First-principles data

1. B2 RuAl [Pm-3m]: r2SCAN atomic volume 13.3 Å³ per atom [experiment: volume 13.39 Å³/atom (diffraction)]
2. tetragonal perovskite PbTiO3, at 10 GPa: PBEsol atomic volume 11.6 Å³ per atom [experiment: PbTiO3 (P4mm) at ambient pressure: volume 12.63 Å³/atom (diffraction)]
3. zinc-blende BP, uniaxial [111] strain of +1%: PBEsol atomic volume 11.7 Å³ per atom [experiment: unstrained BP (F-43m): volume 11.77 Å³/atom (diffraction)]
4. B1 BaO, at 1.5 GPa: rigid-ion Morse (force field) atomic volume 20.3 Å³ per atom
5. Ni2Ga3 [P-3m1]: PBEsol atomic volume 13.5 Å³ per atom [experiment: volume 13.89 Å³/atom (diffraction)]
6. cubic Cs2AgBiBr6, at 3 GPa: PBEsol atomic volume 32.1 Å³ per atom
7. ScAuGe [P6_3mc], (0001) in-plane biaxial strain of -4.5%: r2SCAN atomic volume 17.8 Å³ per atom [experiment: unstrained ScAuGe (P63mc): volume 18.34 Å³/atom (diffraction)]
8. La2S3 [P-3m1]: LDA atomic volume 24.9 Å³ per atom [experiment: La2S3 (Pnma): volume 25.78 Å³/atom (diffraction)]